crystal, space group, theory, remark, result, measured
Cu2CoSnS4, I-42m, PBE+D3, D3 may have made this false, volume 19 Å³ per atom, volume = 19.63 Å³/atom (diffraction)
K2ReH9, P-62m, r2SCAN0, -, lattice constant a 9.492 Å; lattice constant c 5.512 Å, "a = 9.61, c = 5.51 Å (single crystal, X-ray diffraction)"
antifluorite Mg2Sn, -, HSEsol, -, volume 25 Å³ per atom, volume = 25.80 Å³/atom (diffraction)
Cr2AlC MAX phase, P63/mmc, optB86b-vdW, -, isotropic shear modulus 135 GPa; isotropic Young's modulus 324 GPa; isotropic Poisson's ratio 0.201; elastic constant C11 355 GPa; elastic constant C12 71.7 GPa; elastic constant C13 104 GPa, "shear modulus = 121 GPa (ceramic), Young's modulus = 282 GPa (211 MAX phase), Poisson's ratio = 0.2"